Crystal, Symmetry, System, Method, Remark, Highest-frequency Γ mode without LO–TO splitting [cm-1], observed
HfNbZnIn, P4mm, -, PBEsol, without LO-TO splitting, 224, -
Sc2GeTe4, C2/m, -, PBEsol, without LO-TO splitting, 241, -
Sc3Al2N5, R-3m, (0001)-plane biaxial strain: +3%, PBEsol, without LO-TO splitting, 692, -
B3N2Sb, P-4m2, -, HSE06, without LO-TO splitting, 1159, -
CdPbAs2, P-4m2, -, r2SCAN, without LO-TO splitting, 194, -
Mg2ScPd, F-43m, -, HSE06, without LO-TO splitting, 290, -
RhTeS2, C2/m, "+2.4% equibiaxial strain in (001), other strain components zero", PBEsol, without LO-TO splitting, 343, -
SiO2, P21/c, -1.6% biaxial strain in the (001) plane, PBEsol, without LO-TO splitting, 1190, unstrained SiO2 (P42/mnm): highest zone-centre phonon 966.2 cm⁻¹ (Raman)
Ba4MgIn, P4/mmm, -, HSE06, without LO-TO splitting, 161, -
BaS3, Cmcm, -, r2SCAN, without LO-TO splitting, 488, -
half-Heusler LiZnAs, F-43m, at 3 GPa, PBEsol, without LO-TO splitting, 354, -
Mg2Hg2Se3Te, R3m, (11-20)-plane biaxial strain: -2%, PBEsol, without LO-TO splitting, 309, -
In7P2As2Sb3, R3m, "uniaxial strain ∥ [0001]: +2.4%, transverse dimensions constant", PET-OMat-S (machine-learned potential), without LO-TO splitting, 273, -
spinel nickel orthogermanate, -, (001)-plane biaxial strain: +2%, PBEsol, without LO-TO splitting, 652, -
HfSn2S6, R-3, at 1 GPa, PET-OMAD-S+D3(BJ) (machine-learned potential), without LO-TO splitting, 335, -
Ca2Rh3Sb, R-3m, -, PET-OMAD-S (machine-learned potential), without LO-TO splitting, 277, -
CuZnGe, F-43m, -, AM05, without LO-TO splitting, 209, -
LiTlCd2F4Cl2, I4mm, at a pressure of 1 GPa, PBEsol, without LO-TO splitting, 450, -
CaBiO3, R3, at 15 GPa, PBEsol, without LO-TO splitting, 660, -
Zr2Mo2C3Si, Imm2, -, PET-MAD-S 1.6 (machine-learned potential), without LO-TO splitting, 625, -
ZnHg2SeTe2, P3m1, -, Stillinger-Weber (force field), without LO-TO splitting, 268, -
Hg2AgInSe4, I-42m, -, PET-OMAD-S (machine-learned potential), without LO-TO splitting, 198, -
ScSbSe, P4/nmm, "+4.5% uniaxial strain along [001], other dimensions held", MACE-MPA-0 (machine-learned potential), without LO-TO splitting, 187, -
Pd5Sn, C2/m, -, PET-OMat-S (machine-learned potential), without LO-TO splitting, 198, -